First-principles data

Compound; Symmetry; Case; Functional; Result; experimental value
Al3P2As; I-4m2; under 1 GPa; hybrid DFT (HSE06); calculated lowest direct band-gap energy E_dir 2.583 eV; -
Al2SeS; P2/m; -; B3PW91; calculated lowest direct band-gap energy E_dir 2.862 eV; -
beta-copper(I) tetraiodomercurate(II); I-42m; under uniaxial strain of -3% in the [001] direction; RS-DDH; calculated lowest direct band-gap energy E_dir 2.108 eV; Cu2HgI4 (I-42m): band gap = 1.96 eV (film, optical measurement)
Cu2SiTe3; Cmc21; -; GW (G0W0 from r2SCAN); calculated lowest direct band-gap energy E_dir 1.189 eV; -
FrK2I2Br; Cm; fixed FrRb2I2Br cell; r2SCAN+SOC; calculated lowest direct band-gap energy E_dir 3.789 eV; -
Zr2Pt2GaBi; I-42d; -; HISS; calculated lowest direct band-gap energy E_dir 1.274 eV; -
LiLaNI; R3m; fixed LiLaNBr cell; r2SCAN0; calculated lowest direct band-gap energy E_dir 3.943 eV; -
wurtzite MgSe; P63mc; +1% biaxial strain in the (0001) plane; RS-DDH; calculated lowest direct band-gap energy E_dir 4.120 eV; unstrained MgSe (zinc blende, F-43m): band gap = 4.05 eV (300 K)
ordered In0.2Ga0.8Sb; I-4m2; -; hybrid DFT (HSE06); calculated lowest direct band-gap energy E_dir 0.568 eV; -
Sr2TeBr2; R-3m; +0.75% uniaxial strain along [0001]; DD-RSH-CAM; calculated lowest direct band-gap energy E_dir 5.106 eV; -
NaSbSe2; R-3m; +1.5% equibiaxial strain in (11-20); MS0; calculated lowest direct band-gap energy E_dir 1.158 eV; unstrained NaSbSe2 (Fm-3m): band gap = 1.3 eV (298 K, approximate)
Ca2SeH2; I4/mmm; fixed Sr2SeH2 cell; DD-RSH-CAM; calculated lowest direct band-gap energy E_dir 3.581 eV; -
YScAl2N4; P2/m; +1.2% biaxial strain in the (001) plane; DFT (PBEsol); calculated lowest direct band-gap energy E_dir 0.708 eV; -
MgCd2ZnSO3; Pm; under uniaxial strain of +1.6% in the [010] direction; HSE12s; "calculated lowest direct band-gap energy E_dir 2.010 eV; total energy per atom referenced to zero strain 1.128 meV atom⁻¹; uniaxial stress σ (positive in tension) 1.439 GPa"; -
CaMn2O8; P-3m1; -; r2SCAN+D3(BJ); calculated lowest direct band-gap energy E_dir 1.921 eV; -
MgB2GeN4; I-42m; under 8 GPa; DFT (PBEsol); calculated lowest direct band-gap energy E_dir 3.142 eV; -
RbHS (rubidium hydrosulfide); I4mm; fixed CsHS cell; hybrid DFT (HSE06); calculated lowest direct band-gap energy E_dir 3.695 eV; -
Na2ScSbTe4; P2/m; -; hybrid DFT (HSE06); calculated lowest direct band-gap energy E_dir 1.587 eV; -
vacancy-ordered double perovskite rubidium hexachlorostannate; Fm-3m; under uniaxial strain of -2% in the [001] direction; hybrid DFT (HSE06); calculated lowest direct band-gap energy E_dir 3.847 eV; unstrained Rb2SnCl6 (Fm-3m): optical gap = 4.42 eV (powder, diffuse reflectance)
Sc3YO6; P3m1; -; hybrid DFT (HSE06); calculated lowest direct band-gap energy E_dir 5.671 eV; -
InGaAlN3; P3m1; under 10 GPa; rSCAN; calculated lowest direct band-gap energy E_dir 1.379 eV; -
ordered AlP0.8Sb0.2; I-4; -4.5% equibiaxial strain in (001); hybrid DFT (HSE06); calculated lowest direct band-gap energy E_dir 1.854 eV; -
Ba2Lu2Ag2SeS5; Cm; -; DD-RSH-CAM; calculated lowest direct band-gap energy E_dir 2.487 eV; -
Na2MgZrSe4; P2/m; -; WC; calculated lowest direct band-gap energy E_dir 0.665 eV; -
Ne (neon); Pm-3n; -; DFT (LDA); calculated lowest direct band-gap energy E_dir 11.63 eV; Ne (Fm-3m): band gap = 21.7 eV (exciton series limit in absorption and reflection)
ordered Ge0.125Si0.875; P3m1; -1.5% equibiaxial strain in (10-10), other strain components zero; OFR2; calculated lowest direct band-gap energy E_dir 0.957 eV; -
GaAlAs2; P2/m; on the lattice of GaAlP2; hybrid DFT (HSE06); calculated lowest direct band-gap energy E_dir 0.628 eV; -
Sr2AlTaO6 (strontium aluminum tantalate); R-3; -; DD-r2SCANH; calculated lowest direct band-gap energy E_dir 6.304 eV; -
Rb2Ca2SbBi; P4mm; under uniaxial strain of -1.5% in the [100] direction; DFT (r2SCAN); calculated lowest direct band-gap energy E_dir 1.760 eV; -
GaAl2As2Sb; Pm; -; B1WC; calculated lowest direct band-gap energy E_dir 1.551 eV; -
GeSSe; Cc; -; optB88-vdW; calculated lowest direct band-gap energy E_dir 1.680 eV; -
C2F4 (tetrafluoroethylene); P21/c; under 4 GPa; DSH; calculated lowest direct band-gap energy E_dir 9.924 eV; -